DFT results

[DFT (LDA)] trigonal GST-147, uniaxial strain ∥ [1-100]: +2.4% (remark: without LO-TO splitting): highest phonon wavenumber at q = 0 (without LO–TO splitting) = 168 cm⁻¹
[DFT (PBEsol)] orthorhombic Mg2RaSeS2 in Immm: reciprocal of the direction-averaged inverse hole effective mass = 0.407 m0, GH = 29.14 GPa, Young's modulus (Voigt–Reuss–Hill average) = 74.01 GPa, Voigt-Reuss-Hill Poisson ratio ν_VRH = 0.270, speed of sound (longitudinal, polycrystalline) = 4.411 km/s
[hybrid DFT (HSE06)] GaTaO4 in F-43m: calculated min. direct gap = 6.391 eV, GH = 19.71 GPa, Young's modulus (Voigt–Reuss–Hill average) = 55.44 GPa, elastic tensor component C11 = 114.7 GPa, elastic tensor component C12 = 90.20 GPa, elastic tensor component C44 = 27.14 GPa
[SCAN+rVV10] rhombohedral PbLi4Sb2 in R-3m (remark: doubtful: the cell isn't fully relaxed): E_f = -0.52 eV per atom
[DFT (r2SCAN)] Mg2PN3 in Cmc21, +1% uniaxial strain along [001], other dimensions held: calculated E_gap = 4.24 eV [lab value: unstrained Mg2PN3 (Cmc21): band gap = 5.0 eV (powder, diffuse reflectance)]
[DFT (r2SCAN)] Pb2Sb2O4IBr in Pm: electron band mass = 0.87 m0
[DFT (PBEsol)] tetragonal Al8CoFeTi2 in I4/mmm: vt (polycrystal) = 3.795 km/s, θD^el = 521.1 K
[mBEEF] Hf4CN in Cmmm (remark: doubtful: it includes the strain energy of another functional's geometry): E_f = -0.99 eV per atom
[r2SCAN+D3(BJ)] 1T-NbSe2 in P-3m1, +1.8% shear strain between [11-20] and [0001]: electronic density of states near the Fermi level (within about 0.2 eV) = 0.599 states/eV per atom, avg. Fermi velocity vF = 4.555 10⁵ m/s, strain energy = 0.452 meV atom⁻¹, shear stress = 0.315 GPa
[DFT (r2SCAN)] delafossite CuAlO2 in R-3m: unit-cell parameter a = 2.845 Å, length of lattice vector c = 16.94 Å, D_calc = 5.140 g/cm³, average nearest-neighbor distance ⟨dNN⟩ = 1.872 Å, shortest O–neighbor distance in the first coordination shell = 1.861 Å, longest center-to-vertex distance in the O coordination polyhedron = 1.904 Å [lab value: a = 2.857, c = 16.939 Å (delafossite), density = 5.104 g/cm³ (rhombohedral, X-ray)]
[HSE06+D3(BJ)] triclinic WSeCl4 in P-1 (remark: without LO-TO splitting): highest phonon wavenumber at q = 0 (without LO–TO splitting) = 398 cm⁻¹
[WC] orthorhombic Al4Ni2ScCa in Amm2, same cell size and shape as YScNi2Al4: electronic density of states near the Fermi level (within about 0.2 eV) = 0.523 states/eV per atom